Computed values

Crystal	Space group	Method	Remark	Volume [Å3/atom]	observed
Cu3Pd3Au6In4	Fmmm	PET-OMAD-S (machine-learned potential)	-	16.2	-
CaO6SrZr2	I-42m	HSE06	-	13.5	-
IrO8W3	Immm	r2SCAN	-	11.2	-
Al4Au4Sr3Y	Pm	r2SCAN	-	22.9	-
Cd8O2SSe5	P1	PBEsol	-	24.3	-
CoMo2Nb3	P4/mmm	PBEsol	-	15.5	-
Ca2InLaS3Se	Pm	MACE-MPA-0+D3(BJ) (machine-learned potential)	-	25.1	-
Ga6Sr	P4/nbm	PBEsol	-	20.3	-
BaMo2O16SrV4	C2/m	PBEsol	-	15.2	-
AuCa2Ir2Ru	C2/m	vdW-DF3-opt2	-	18.3	-
Ba2LaO6Rh	Fm-3m	r2SCAN	-	15.7	-
ordered WS1.5Se0.5	Pc	PET-OMat-S+D3(BJ) (machine-learned potential)	-	18.2	-
Ag3La2Mg3Y	Amm2	r2SCAN	-	25.3	-
Y4SiPSe2	P2/m	PBEsol	-	23.2	-
Ba2Bi2Sr	P-3m1	r2SCAN	-	45.3	-
BaPdSi3	I4mm	MACE-MPA-0 (machine-learned potential)	-	20.2	-
Ti2W10AlCu3	Fmm2	EAM (force field)	-	16.1	-
Te	C2	r²SCAN+D3(BJ)	-	34.4	Te (P3121): volume = 34.00 Å³/atom (diffraction)
SbSe2	P-3m1	rVV10	doubtful: it relaxed to a cell whose proportions differ from the given one's by over 8%	26.9	-
TlInF3	I4/mmm	PET-OMAD-S (machine-learned potential)	-	18.5	-
MgSeTe3Zn3	Pmm2	GAM	-	30.5	-
Sc5HfN4	C2/m	MACE-MPA-0 (machine-learned potential)	-	14.1	-
AgPdSc2	Fm-3m	PBEsol	-	18.3	-
Mg3Ni2O6	I4/mmm	SevenNet-l3i5 (machine-learned potential)	doubtful: it relaxed to a cell whose proportions differ from the given one's by over 8%	10.7	-
SrCoGe2	R-3m	PBEsol	-	19.4	-
Mo2Pd7PtW2	Pmm2	PET-OMat-S (machine-learned potential)	-	15.2	-
Au4Ni5	I4/mmm	MACE-MPA-0 (machine-learned potential)	-	14.1	-
AgIn2Te3I	Cm	PBEsol	-	35.7	-
AlGaSSe2	Cc	HSE06	-	24.5	-
BrCoTe	R3m	LDA+U	-	21.8	-
B4TiV3	Cm	MACE-MPA-0 (machine-learned potential)	-	9.5	-
Cs5CuBi2	R-3m	r2SCAN	-	46.9	-